Formula, Space group, System, Method, Cell volume per atom [A^3/atom], experiment
H6 Ir1 La1, "R-3m, no. 166", -, BLYP, 10.0, -
Cu3 Se2, "R32, no. 155", 4 GPa, HISS, 16.2, Cu3 Se2 (P-421m) at ambient pressure: volume = 17.54 Å³/atom (diffraction)
As2 Se1 Sn2, "R-3m, no. 166", -, r2SCAN+D3(BJ), 23.4, -
Fe2 Pt1, "P-3m1, no. 164", 10 GPa, DFT (PBEsol), 12.4, -